Computed values

Within DFT (PBEsol), Li2CdSnTe4 (No. 82) is found to have a ΔHf of -0.5 eV atom⁻¹.
Within mBJ, SrHgSi (No. 194) (+0.8% uniaxial strain along [0001]) is found to have a calculated band gap of 0.0 eV.
Ag2InBSe4 (No. 82) was studied in WC (remark: doubtful: it includes the strain energy of another functional's geometry), where its ΔHf equals -0.2 eV atom⁻¹.
Within SG4, GaAl5N5Sb (No. 146) is found to have a lowest q = 0 optical phonon frequency ν_opt (minus sign if imaginary) of 112.7 cm-1.
Within r2SCAN meta-GGA, zincblende gallium antimonide (No. 216) (+1.6% biaxial strain in the (111) plane) (remark: without LO-TO splitting) is found to have a highest phonon wavenumber at q = 0 (without LO–TO splitting) of 220 cm-1. In experiments on unstrained GaSb (zinc blende, F-43m), the highest zone-centre phonon is 225.6 cm⁻¹ (Raman scattering).
In2ZrCl6 (No. 164) was studied in DFT (PBEsol), where its mean electronic dielectric constant ε∞ equals 4.283 and its long-wavelength refractive index n∞ averaged over polarisation directions equals 2.070.
MoNb4CN4 (No. 156) was studied in r2SCAN meta-GGA, where its electronic density of states near the Fermi level (within about 0.2 eV) equals 0.226 states/eV per atom.
MgSiAs2 (magnesium silicon arsenide) (No. 33) was studied in r2SCANh, where its calculated band gap equals 2.2 eV. In the lab, MgSiAs2 (I-42d) shows a band gap of 1.83 eV.
Within HSE06 hybrid DFT, YCu2GeSi (No. 107) is found to have a ΔHf of -0.6 eV atom⁻¹.
1T-niobium ditelluride (-0.5% uniaxial strain along [1-100]) was studied in rev-vdW-DF2, where its lowest q = 0 optical phonon frequency ν_opt (minus sign if imaginary) equals 106.1 cm-1.
Within AM05, Sr2LaNbO6 (No. 12) is found to have a cell volume per atom of 15 Å³ per atom.
Within rVV10, HfSnSSe3 (No. 8) (remark: doubtful: it relaxed to a cell whose proportions differ from the given one's by over 8%) is found to have a cell volume per atom of 26 Å³ per atom.
MnRhPtIn (No. 216) was studied in DFT (PBEsol) (remark: doubtful: the cell is unstable against strain in DFT), where its elastic stiffness coefficient c11 equals 127.4 GPa, its elastic stiffness coefficient c12 equals 212.5 GPa and its elastic stiffness coefficient c44 equals 98.45 GPa.
Within r2SCAN meta-GGA, SrCa3Zn6Ga2 (No. 160) is found to have a density ρ of 5.032 g/cm³, a mean nearest-neighbor separation of 2.897 angstrom, a unit-cell edge length a of 5.547 angstrom, a c of 27.48 angstrom and an average distance from the Zn site to its 6 nearest neighbors of 2.781 angstrom.
KHg2InSe4 (I222) was studied in PBEsol+D3, where its reciprocal of the direction-averaged inverse hole effective mass equals 0.606 mₑ.
AgNa2LaI6 (No. 146) (on the lattice of KNa2LaI6) was studied in DFT (PBEsol), where its lowest q = 0 optical phonon frequency ν_opt (minus sign if imaginary) equals 20.26 cm-1, its mean electronic dielectric constant ε∞ equals 3.830, its long-wavelength refractive index n∞ averaged over polarisation directions equals 1.957 and its extraordinary minus ordinary refractive index equals -0.151.
Within PET-OMat-S (machine-learned potential), TaNb3B2C2 (No. 8) is found to have a cell volume per atom of 11 Å³ per atom.
Within SevenNet-0 (machine-learned potential), ZrRuFeGe (No. 216) is found to have a cell volume per atom of 15 Å³ per atom.
Au3In2Sn (No. 155) was studied in HSEsol+SOC, where its cell volume per atom equals 22 Å³ per atom.
Ta5Ni2 (I4/mmm) was studied in HSE06 hybrid DFT, where its calculated band gap equals 0.0 eV.
Within MACE-MPA-0 (machine-learned potential), LiLuAg2P2 (No. 164) is found to have a bulk modulus B of 92 GPa.
Within PET-OMat-S (machine-learned potential), Ni3Sn4 (No. 12) (at 15 GPa) is found to have a cell volume per atom of 16 Å³ per atom. Measurements on Ni3Sn4 (C2/m) at ambient pressure find a volume of 17.86 Å³/atom (diffraction).
V3C2N (No. 71) (+1.5% biaxial strain in the (001) plane, other dimensions held) was studied in GFN1-xTB (tight binding), where its E_strained − E_unstrained equals 7.272 meV per atom and its direction-averaged in-plane stress σip (positive for tension) equals 6.651 GPa.
Cs2BrIF2 (No. 107) was studied in HSE06 hybrid DFT, where its maximum zone-centre phonon frequency ω_max of the modelled cell equals 276.2 cm-1.